Simulation summary

Calculations on C$_{3}$Cr$_{7}$ (space group Pnma, #62) with rVV10 yield a volume of 9.5 Å^3/atom. As measured, it has a volume of 9.63 Å³/atom (diffraction).

With BLYP, we obtain for Heusler InMnNi$_{2}$ a Ni spin moment of 0.33 μB and a Mn spin moment of 3.58 μB. When it is measured, the ordered moment is 0.34 μB (for Ni, 15 K, XMCD) and the ordered moment is 3.7 μB (for Mn, 15 K, XMCD).

With revPBE+D3, we obtain for β-FeO$_{4}$S (remark: D3 may have made this false) a Fe spin moment of 3.32 μB. When FeO4S (orthorhombic, Cmcm) is measured, the ordered moment is 4.1 μB (for Fe, 4.2 K).

Calculations on α-Bi$_{2}$O$_{5}$Se with r²SCAN yield a volume of 16.2 Å^3/atom. As measured, it has a volume of 15.91 Å³/atom (293 K, diffraction).

Calculations on Ca5(PO4)3F (space group P63/m) with vdW-DF-cx yield a cell length a of 9.353 Å and a c-axis length of 6.861 Å. In the lab, it shows a = 9.36, c = 6.88 Å (apatite, X-ray diffraction).

Calculations on NaO$_{6}$Si$_{2}$V (space group C2/c, #15) with vdW-DF3-opt2 yield a cell length a of 9.734 Å, a unit-cell edge length b of 8.721 Å, a c-axis length of 5.262 Å and a β angle of 106.81 °. In experiments on it, a = 9.634, b = 8.741, c = 5.296 Å (on the paper's own axes).

Calculations on Cr (space group Im-3m, #229) with r²SCAN0 yield a cell length a of 3.079 Å. Measurements on it find a = 2.885 Å (bcc, 293 K).

Calculations on Bi4Ge3O12 (space group I-43d) with GGA-PBE yield an isotropic shear modulus of 39.3 GPa, a Young's modulus (isotropic average) of 91.7 GPa, an orientation-averaged Poisson's ratio of 0.168, an elastic constant C$_{11}$ of 100 GPa, an elastic constant C$_{12}$ of 18.8 GPa and an elastic constant C$_{13}$ of 18.8 GPa. When it is measured, the C11 is 115.8 GPa (single crystal, 298 K) and the C12 is 27 GPa (single crystal, 298 K).

With r²SCAN+rVV10, we obtain for H$_{4}$Mg$_{10}$O$_{18}$Si$_{3}$ (space group Pnn2, #34) a volume of 8.8 Å^3/atom. Experimentally, H4Mg10O18Si3 (Pnn2) has a volume of 8.94 Å³/atom (diffraction).

With HSE, we obtain for C15 LaRh$_{2}$ a cell length a of 7.619 Å. Experimentally, it has a = 7.64 Å (C15 Cu2Mg type).

With HSE, we obtain for pyrite FeS2 (space group Pa-3) (on the r2SCAN structure) (remark: on the structure from r²SCAN) a clamped-ion dielectric permittivity ε(∞) of 9.97. Experimentally, it has an electronic permittivity of 21.32 (infrared reflectivity oscillator fit).

With vdW-DF3-opt2, we obtain for L21 AlNi$_{2}$Zr a total magnetic moment per atom of 0.00 μB per atom.